Formula, Space group, Functional, Result, experiment
titanium tungsten silicide (Ti₂W₃Si₃), P6₃/mcm, r2SCAN meta-GGA, calculated band gap 0.00 eV, -
sodium zirconium sulfide (Na₂ZrS₃), P2₁/m, HSE06 hybrid DFT, calculated band gap 2.27 eV, -
ordered MgTe₀.₅S₀.₅, P4₁2₁2, DFT (PBE), calculated least direct gap 2.33 eV, -
lithium calcium nitride (LiCaN), P4/nmm, r2SCAN meta-GGA, energy of formation -0.70 eV per atom, "LiCaN (Pnma): formation enthalpy -217 kJ/mol (powder, high-temperature oxide melt drop solution calorimetry)"